DFT results

Calculations on a neutral Ni-on-Ru antisite in Ba3Ru2NiO9 (space group P-3m1) (30-atom cell) with PBEsol0 (remark: not the ground state; doubtful) yield a calculated largest energy gap near the Fermi level of 0.725 eV, a calculated gap between the highest occupied and lowest unoccupied levels of 0.000 eV, a net spin magnetization integrated over the cell of 8 Bohr magnetons and a max. atomic spin moment ms of 2.016 Bohr magnetons. Calculations on the Cd2OSe(110) surface (space group I-42d) (5.9 Å thick) with DFT (PBEsol) yield an EA of 4.46 eV. Calculations on TiAgAl3 (space group P3m1) with DFT (PBEsol) yield a N(E) within ~0.4 eV of EF of 0.613 states/eV per atom. Calculations on CoB2SnO6 (space group R-3) with r2SCAN meta-GGA yield a lattice parameter a of 4.727 Å and a c-axis lattice parameter of 14.89 Å. When it is measured, a = 4.723, c = 14.911 Å (300 K, powder X-ray diffraction). Calculations on Na substituting for La in fergusonite LaNbO4 (space group C2/c) (1 in 4) with DFT (PBEsol) yield a ΔE_sub of 9.37 eV. Calculations on a neutral aluminum vacancy (site 5 of 9) in Pt4NiCuAl9 (space group P1) (45 atoms/cell) with HSE06 hybrid DFT yield a N(E) within ~0.4 eV of EF of 0.377 states/eV per atom. Calculations on the MgY2Sc(110) surface (space group P4mm) (12.4 Å thick) with DFT (PBEsol) yield a surface energy γ of 1.07 J m-2. Calculations on the Ta10Ge7(11-20) surface (space group P-31m) (7.7 Å thick) with r²SCAN+rVV10+SOC (remark: doubtful: it includes the strain energy of another functional's geometry) yield a surface energy γ of 2.41 J m-2. Calculations on the Y4SnTe4(010) surface (space group C2/m) (4.3 Å thick) with r²SCAN+SOC yield an EA of 3.99 eV. With r2SCAN meta-GGA, we obtain for the ordered Sn0.2Ge0.8Se0.8Te0.2(11-20) surface (space group R3m) (6.0 Å thick) a surface energy γ of 0.33 J m-2. With r2SCAN meta-GGA, we obtain for substitutional iridium on the palladium site in 1T-palladium ditelluride (with 11.1% iridium) a lattice parameter a of 4.064 Å, a c-axis lattice parameter of 5.246 Å, an average distance from the impurity site to the 6 nearest atoms of 2.661 Å and a volumetric strain based on volume per atom of -0.286 %. With r2SCAN meta-GGA, we obtain for the MnCo4Pd(110) surface (space group P2/m) (4.4 Å thick) a surface energy γ of 2.00 J m-2.